We ran DFT-PBE on In substituting for Si (site 4 of 4) in TaSi4C5 in P3m1 (1 in 28) and found that its lattice constant a is 3.171 Å, its lattice constant c is 13.14 Å, its mean distance from the doped site to its 4 nearest neighbours is 2.183 Å and its change in volume per atom is 1.259 %.
We ran DFT-PBEsol on V substituting for Ti (site 1 of 3) in Ti3HfCN3 in R3m (under +4.5% of biaxial strain in the (0001) plane, 1 in 12) and found that its lattice constant a is 3.188 Å, its lattice constant c is 28.84 Å, its mean distance from the doped site to its 6 nearest neighbours is 2.177 Å and its change in volume per atom is -0.275 %.
When B substituting for Si in SnSiO4 in Cmmm (1 in 4) is calculated with DFT-PBE, the lattice constant a is 6.292 Å, the lattice constant b is 6.517 Å, the lattice constant c is 3.097 Å, the mean distance from the doped site to its 6 nearest neighbours is 1.949 Å and the change in volume per atom is 3.543 %.
When a N(O) center (next to 3 Mg and 1 Zn) in MgZn2O3 in P3m1, trigonal (1 out of 12) is calculated with DFT-r2SCAN, the lattice constant a is 3.229 Å, the lattice constant c is 7.936 Å, the mean distance from the doped site to its 4 nearest neighbours is 2.002 Å and the change in volume per atom is 0.883 %.
We ran DFT-PBEsol on CdZnSe2 in Cm, monoclinic and found that its lattice constant a is 15.30 Å, its lattice constant b is 4.128 Å, its lattice constant c is 7.200 Å, its density is 5.529 g/cm³, its mean distance to the nearest neighbour is 2.493 Å and its β of the conventional cell is 117.5 °.
When a Ge(P) center (site 2 of 2) in Al2AsP in P3m1, trigonal (1 out of 8) is calculated with DFT (LDA), the lattice constant a is 3.912 Å, the lattice constant c is 12.96 Å, the mean distance from the doped site to its 4 nearest neighbours is 2.438 Å and the change in volume per atom is 0.899 %.
We ran DFT-PBEsol on a Zr(Ti) center (site 2 of 2) in Ti5CoIn2N2 in I4/mmm, tetragonal (x_Zr = 20%) (remark: not the ground state) and found that its lattice constant a is 5.994 Å, its lattice constant c is 7.986 Å, its mean distance from the doped site to its 2 nearest neighbours is 2.254 Å and its change in volume per atom is 4.461 %.
We ran rVV10 on W4Se5Te3 in Cm, monoclinic and found that its lattice constant a is 27.95 Å, its lattice constant b is 3.440 Å and its lattice constant c is 5.953 Å.
When B2 HfRu is calculated with DFT-PBE, the lattice constant a is 3.241 Å, the density is 13.63 g/cm³, the mean distance to the nearest neighbour is 2.807 Å and the shortest distance between two atoms is 2.807 Å. Experimentally, HfRu (Pm-3m) has a = 3.225 Å (diffraction).
We ran rev-vdW-DF2 on W2Mo2Se3Te5 in P3m1, trigonal and found that its lattice constant a is 3.444 Å and its lattice constant c is 27.46 Å.
When a Pb(In) center (next to 1 As and 3 P) in In2AlPAs2 in P3m1, trigonal (1 out of 8) is calculated with DFT-PBE, the lattice constant a is 4.241 Å, the lattice constant c is 10.40 Å, the mean distance from the doped site to its 4 nearest neighbours is 2.756 Å and the change in volume per atom is 2.174 %.
When Sb2SeTe2 in R3m, rhombohedral is calculated with r2SCAN+D3(BJ), the lattice constant a is 4.195 Å, the lattice constant c is 30.14 Å, the density is 6.266 g/cm³, the mean distance to the nearest neighbour is 2.948 Å and the mean spacing of the layers is 10.05 Å.
We ran PBE+D3(BJ) on Sb2S3 in R-3m (under +1.5% of biaxial strain in the (0001) plane) and found that its lattice constant a is 3.938 Å and its lattice constant c is 26.77 Å.
When Sb substituting for S in pyrite-type CdS2 in Pa-3 (1 in 16) is calculated with DFT-r2SCAN, the lattice constant a is 6.411 Å, the mean distance from the doped site to its nearest neighbour is 2.410 Å and the change in volume per atom is 2.970 %.
We ran DFT-PBE on Ti substituting for Zr in C15 ZrMo2 in Fd-3m (1 in 8) and found that its lattice constant a is 7.587 Å, its mean distance from the doped site to its 16 nearest neighbours is 3.164 Å and its change in volume per atom is -0.927 %.
We ran DFT-PBE on NiCoPd in P3m1, trigonal and found that its lattice constant a is 2.635 Å, its lattice constant c is 6.296 Å, its density is 9.827 g/cm³, its mean distance to the nearest neighbour is 2.508 Å and its shortest distance between two atoms is 2.444 Å.
When a Ga(Zn) center (site 2 of 2) in MgCdZn2O4 in Pm, monoclinic (1 out of 8) is calculated with DFT-PBE, the lattice constant a is 5.446 Å, the lattice constant b is 3.354 Å, the lattice constant c is 5.894 Å, the mean distance from the doped site to its 4 nearest neighbours is 1.899 Å and the change in volume per atom is 0.355 %.
We ran DFT-PBE on a B(N) center in ε-triiron nitride (x_B = 16.7%) and found that its lattice constant a is 4.668 Å, its lattice constant c is 4.323 Å, its mean distance from the doped site to its 6 nearest neighbours is 1.975 Å and its change in volume per atom is 0.753 %.
When Sc substituting for Hf in HfTi3Si4 in Pm (1 in 4) is calculated with DFT-PBE, the lattice constant a is 5.082 Å, the lattice constant b is 3.675 Å, the lattice constant c is 6.661 Å, the mean distance from the doped site to its 7 nearest neighbours is 2.703 Å and the change in volume per atom is 0.198 %.
We ran DFT-PBE on an O(N) center (site 4 of 4) in Pb3Hf3N8 in Imm2, orthorhombic (1 out of 16) and found that its lattice constant a is 6.604 Å, its lattice constant b is 6.593 Å, its lattice constant c is 9.592 Å, its mean distance from the doped site to its 4 nearest neighbours is 2.368 Å and its change in volume per atom is 1.070 %.
When iron hemiboride (Fe2B) in I4/mcm, tetragonal is calculated with DFT-PBEsol, the lattice constant a is 4.984 Å, the lattice constant c is 4.157 Å, the density is 7.880 g/cm³, the mean distance to the nearest neighbour is 2.113 Å and the shortest distance between two atoms is 2.078 Å. Experiment gives Fe2B (I4/mcm) a = 5.078 Å (CuAl2 type) and a density of 7.43 g/cm³.
We ran DFT (LDA) on Ru2PS2Br in P21, monoclinic and found that its lattice constant a is 5.701 Å, its lattice constant b is 5.668 Å and its lattice constant c is 5.752 Å.
We ran rev-vdW-DF2 on GeBiSbTe4 in C2/m, monoclinic and found that its lattice constant a is 27.62 Å, its lattice constant b is 4.320 Å, its lattice constant c is 7.494 Å, its density is 6.816 g/cm³, its mean distance to the nearest neighbour is 2.988 Å and its β of the conventional cell is 95.24 °.
When O substituting for N (site 2 of 2) in Zr4CN3 in Cmmm (1 in 12) is calculated with DFT-PBE, the lattice constant a is 6.547 Å, the lattice constant b is 9.258 Å, the lattice constant c is 3.267 Å, the mean distance from the doped site to its 6 nearest neighbours is 2.384 Å and the change in volume per atom is 0.145 %.
We ran DFT-PBE on copper diselenide (CuSe2) in Pnnm, orthorhombic and found that its lattice constant a is 5.063 Å, its lattice constant b is 6.230 Å, its lattice constant c is 3.820 Å, its density is 6.105 g/cm³, its mean distance to the nearest neighbour is 2.442 Å and its shortest distance between two atoms is 2.372 Å. As measured, CuSe2 (Pnnm) has a = 5.103, b = 6.292, c = 3.812 Å (diffraction, on the paper's own axes).
When BaYAs in I4/mmm, tetragonal is calculated with DFT-PBE, the lattice constant a is 4.432 Å, the lattice constant c is 17.56 Å, the density is 5.799 g/cm³, the mean distance to the nearest neighbour is 2.957 Å and the shortest distance between two atoms is 2.869 Å.
We ran DFT-PBEsol on GaAl2As2Sb in P3m1, trigonal and found that its lattice constant a is 4.129 Å and its lattice constant c is 10.12 Å.
We ran DFT (LDA) on TiSnS4 in I-4, tetragonal and found that its lattice constant a is 5.275 Å and its lattice constant c is 10.19 Å.
When a C(N) center in Zr3N2 in R-3c, rhombohedral (1 out of 12) is calculated with DFT-r2SCAN, the lattice constant a is 5.658 Å, the lattice constant c is 15.75 Å, the mean distance from the doped site to its 6 nearest neighbours is 2.306 Å and the change in volume per atom is 0.548 %.
When NbWS2Se2 in Cm is calculated with PBE+D3(BJ), the lattice constant a is 12.20 Å, the lattice constant b is 3.296 Å and the lattice constant c is 5.720 Å.
We ran DFT-PBE on a (10-10)-cut slab of Sc2AlN3 (~8 Å thick ({211} of the parent cubic lattice)) and found that its lattice constant a is 3.101 Å, its lattice constant b is 7.539 Å, its mean distance to the nearest neighbour is 2.010 Å and its height between the outermost atoms is 6.789 Å.
When a N(O) center (site 1 of 2) in InGaAl2O6 in R3, rhombohedral (x_N = 16.7%) is calculated with DFT-PBEsol, the lattice constant a is 5.108 Å, the lattice constant c is 13.41 Å, the mean distance from the doped site to its 4 nearest neighbours is 2.027 Å and the change in volume per atom is 2.068 %.